Compound & Symmetry & Theory & Remark & Result & expt. \\
\hline
CaRh6Ge4 & P-6m2 & r2SCAN & - & colour CIELAB (L*) 78; colour CIELAB (a*) 3; colour CIELAB (b*) 3; colour CIELAB (C*) 4 & - \\
rhombohedral Ba$_{2}$SrPt$_{7}$B$_{2}$ & R$\bar{3}$m, #166 & r2SCAN & - & bulk modulus 128 GPa & - \\
cubic Co$_{2}$HfIn & Fm$\bar{3}$m, #225 & r2SCAN & - & log moment slope with log volume 1.45; hydrostatic bulk modulus 145 GPa & - \\
tetragonal CaRu$_{2}$B$_{2}$ & I4/mmm, #139 & r2SCAN & - & field gradient Vzz (Ca) -4.84 ×10²¹ V/m²; field gradient's asymmetry (Ca) 0.00; quadrupole coupling size (Ca) 4.78 MHz; highest NQR line (Ca) 1.02 MHz; field gradient Vzz (Ru) 16.9 ×10²¹ V/m²; field gradient's asymmetry (Ru) 0.00 & - \\
cubic ReO$_{3}$ & Pm$\bar{3}$m, #221 & r2SCAN & - & plasma frequency 5.86 eV; rms Fermi velocity 9.06 ×10⁵ m/s; resistivity times mean free path 13.0 ×10⁻¹⁶ Ω m² & plasma energy 5.5 eV \\
orthorhombic Ba$_{2}$Zn$_{2}$Bi$_{3}$ & Cmcm, #63 & r2SCAN+rVV10 & - & reflectance (450 nm) 50 %; reflectance (550 nm) 50 %; reflectance (633 nm) 52 %; reflectance (650 nm) 51 % & - \\
tetragonal YCoIrGe$_{2}$ & I$\bar{4}$m2, #119 & r2SCAN & - & energy of formation -0.7 eV/atom & - \\
rhombohedral YCo$_{2}$Ga & R$\bar{3}$m, #166 & r2SCAN & - & electrons per atom (filled shells, Y 4d) 1.9; band centre from the Fermi level (filled shells, Y 4d) -2.35 eV; electrons per atom (filled shells, Co 3d) 7.8; band centre from the Fermi level (filled shells, Co 3d) -2.68 eV; electrons per atom (filled shells, Ga 4s) 1.2; band centre from the Fermi level (filled shells, Ga 4s) -7.44 eV & - \\
LaYPdAg & F-43m & r2SCAN & - & mean Bader basin volume (La) 22.6 Å³; mean Bader basin volume (Y) 17.4 Å³; mean Bader basin volume (Pd) 29.9 Å³; mean Bader basin volume (Ag) 27.9 Å³ & - \\
Ag5AlCl8 & I-4m2 & r2SCAN+rVV10 & - & energy above hull 102 meV/atom; cohesive energy 3.06 eV/atom; density 3.64 g/cm³ & - \\
tetragonal FePd$_{2}$Pt & P4/mmm, #123 & r2SCAN & metallic, and in good metals electrons carry most of the heat & bulk over shear modulus 2.77; longitudinal sound speed 4.79 km/s; transverse sound speed 2.37 km/s; mean sound speed 2.66 km/s; Debye temperature 325 K; minimum lattice thermal conductivity 0.89 W/(m K) & - \\
tetragonal ZrRhAuZn & I$\bar{4}$m2, #119 & r2SCAN & - & states at the Fermi level 0.19 per eV per atom & - \\